First-principles data

| compound | symmetry | system | theory | result | experiment |
|---|---|---|---|---|---|
| AgO (silver(II) oxide) | I4₁/a, tetragonal | neutral Va(O) center, 32-atom host supercell, Ag-rich regime | PBEsol | formation energy 1.02 eV | - |
| Hf₂GeSiO₈ | I-4, tetragonal | neutral Va(Hf) center (site 2 of 2), simulation box of 24 atoms | PBE | mean outward shift of the defect site's first shell of neighbours 0.141 Å; largest shift of a host atom 0.282 Å | - |
| MgCd₂Cl₆ | P-31m, trigonal | - | PBE+D3(BJ) | mean electronic relative permittivity 3.304; long-wavelength refractive index (mean over directions) 1.818; birefringence (extraordinary less ordinary index) -0.150 | - |
| cristobalite-like germanium diselenide | I-42d, tetragonal | - | PBEsol | volume 26.7 Å³ per atom | - |
| SnSiO₄(010) surface | Cmmm, orthorhombic | 9.7 Å thick film | LDA | electron affinity 5.99 eV | - |
| CaMoO₄ (calcium molybdate) | I4₁/amd, tetragonal | - | PBE | volume 15.4 Å³ per atom | CaMoO4 (I41/a): volume 12.99 Å³/atom (298 K, diffraction) |
| Bi2O2Se | I4/mmm | - | HSE06@PBE | calculated band gap 1.20 eV | - |
| GeSi₃O₈ | C2, monoclinic | Sb(Si) center (site 2 of 2), 1 of 6 replaced | PBEsol | calculated gap between filled and empty levels 0.536 eV | - |
| FeB4 | Pnnm | - | PBE | lattice constant a 4.532 Å; lattice constant b 5.292 Å; lattice constant c 3.005 Å; density 4.566 g/cm³; mean distance to the nearest neighbour 1.767 Å; shortest distance between two atoms 1.707 Å | a = 4.579, b = 5.298, c = 2.999 Å (orthorhombic Pnnm, single crystal X-ray diffraction, on the paper's own axes) |
| BaPbTi₂O₆ | Imm2, orthorhombic | Fe(Ti) center, x_Fe = 25% | PBE | net spin moment of the cell 4 μB; largest spin moment on one atom 2.849 μB | - |
| TiWGe₂Si₂ | F222, orthorhombic | vanadium atom occupying a Ti lattice site, x_V = 25% | r²SCAN | density of states within about 0.4 eV of the Fermi level 0.375 states/eV per atom | - |
| Hf₅ZrAlGaN₂ | Cm, monoclinic | - | PET-MAD-S 1.6 (machine-learned potential) | bulk modulus 130 GPa | - |
| TiTaSi₄(110) surface | C2/m, monoclinic | 6.9 Å thick film | PBE | work function 3.66 eV | - |
| half-Heusler MnPtSb(110) surface | - | 4.4 Å thick film | LDA | surface energy 1.42 J/m² | - |
| In₂AsSb(11-20) surface | P3m1, trigonal | 4.4 Å thick film | HSE06 | ionization energy 5.55 eV | - |
| AlInGa2Sb4 | P-42m | - | PBEsol | shear modulus (Hill average) 25.82 GPa; Young's modulus (Hill average) 65.82 GPa; highest zone-centre vibration of the computed cell 307.7 cm⁻¹; energy of mixing from Al3InSb4 and InGa3Sb4 in the P-43m structure 2.615 meV/atom; Poisson's ratio (Hill average) 0.275; Vickers hardness (empirical estimate) 3.898 GPa | - |